First-principles data

Formula	Space group	Case	Method	Remark	Result	lab value
cubic Cu7Si	Fm-3m, #225	neutral v_Cu (next to 12 Cu), 32-atom cell, Si-rich	r²SCAN	-	formation energy 0.64 eV	-
ordered HfSb0.5As0.25P0.25	-	(11-20)-cut slab, about 8 Å thick, with N for the outermost P	vdW-DF3-opt2	-	calculated VBM–CBM gap 0.00 eV	-
tetragonal Y5Cu4Ga	P4/mmm, #123	Si_Ga, 1 in 4	r²SCAN	-	unit-cell edge length a 3.477 Å; unit-cell edge length c 17.47 Å; avg. dopant–NN distance (8 neighbors) 3.045 Å; per-atom volume change ΔV/V0 -0.311 %	-
tetragonal YZrAs	P4/nmm, #129	P_As, 1 in 8	r²SCAN+rVV10	-	energy of substitution -0.09 eV	-
PdCoNiAuIn6	Pm	-	LDA	doubtful: it includes the strain energy of another functional's geometry	formation energy referenced to the Pm phases of PdNi2AuIn6 and PdCo2AuIn6 -3.038 meV per atom	-
TaCoNi2	-	(100)-cut slab, about 7 Å thick, with Fe for the outermost Co	HSE	doubtful	vacuum work function 4.45 eV	-
orthorhombic CaO2 (calcium peroxide)	Immm, #71	(001) facet, 9.1 Å film	LDA	-	CBM depth below vacuum 2.34 eV	-
monoclinic Hf3N4 (hafnium(IV) nitride)	C2/m, #12	-	HSEsol	-	calculated minimum vertical band gap 1.899 eV	Hf3N4 (I-43d): band gap 2.05 eV (soft X-ray absorption and emission spectroscopy)
trigonal LiSrCuF6	P312, #149	-	DD-RSH-CAM	-	calculated energy gap between occupied and unoccupied states 9.520 eV; highest spin moment of any atom 1.618 Bohr magnetons	-
4H-lead iodide	-	two-dimensional (2D) nanosheet, 3 layers	LDA	-	ionization potential 6.48 eV	-
Pb3S2Se	Immm	-	optPBE-vdW	doubtful: it includes the strain energy of another functional's geometry	E_f -0.66 eV/atom	-
monoclinic RbNaCuAs	P21/m, #11	-	GGA-PBEsol	-	E_f -0.30 eV/atom	-
tetragonal FeCoSn4	I422, #97	-	r²SCAN	-	unit-cell edge length a 6.568 Å; unit-cell edge length c 5.307 Å	-
hexagonal CaLaPt4In2	P-6m2, #187	Fe_Pt (next to 3 Ca, 3 In, 1 La and 4 Pt), 1 in 16	HSE12s	-	DOS within ~0.4 eV of EF 0.384 states/eV per atom; spin polarization P close to the Fermi level -3.23 %; highest spin moment of any atom 3.743 Bohr magnetons	-
monoclinic La2AgAs2O	C2/m, #12	-	HSE	-	volume 22.4 Å³ per atom	-
trigonal Ga3Al5N7P	P3m1, #156	Si_Al (site 2 of 5), 1 in 15	optB88-vdW	doubtful	total spin moment per cell 0.467 Bohr magnetons; highest spin moment of any atom 0.051 Bohr magnetons	-
hexagonal Zr3IrRh2Zn3	P-62m, #189	-	r²SCAN	-	volume 16.7 Å³ per atom	-
rhombohedral LaGaO3	R-3c	Sb substituting for Ga, 1 in 6	vdW-DF3-opt2	-	calculated largest energy gap near the Fermi level 1.748 eV; calculated energy gap between occupied and unoccupied states 1.748 eV	undoped LaGaO3 (Pnma): band gap 4.4 eV
monoclinic Ca3Pd2Au7	C2/m, #12	(100) facet, 4.5 Å film	HSE	-	calculated VBM–CBM gap 0.00 eV	-
orthorhombic Hf3MnN	Cmcm, #63	neutral v_Mn, 30-atom cell	r²SCAN+rVV10	-	DOS within ~0.4 eV of EF 0.749 states/eV per atom	-
Mg2NbPd3	P4/mmm	(101) surface, 14.1 Å film	optB86b-vdW	-	DOS within ~0.2 eV of EF 0.556 states/eV per atom	-
tetragonal LaCu2SnSb	P4/nmm, #129	(110) facet, 6.6 Å film	r²SCAN+SOC	-	DOS within ~0.2 eV of EF 0.338 states/eV per atom	-
monoclinic Pt3SnSeS7	Cm, #8	-	rVV10	-	bulk modulus B0 47 GPa	-
rhombohedral Bi2AsSe	R-3m, #166	-	HSE	-	DOS within ~0.4 eV of EF 0.470 states/eV per atom	-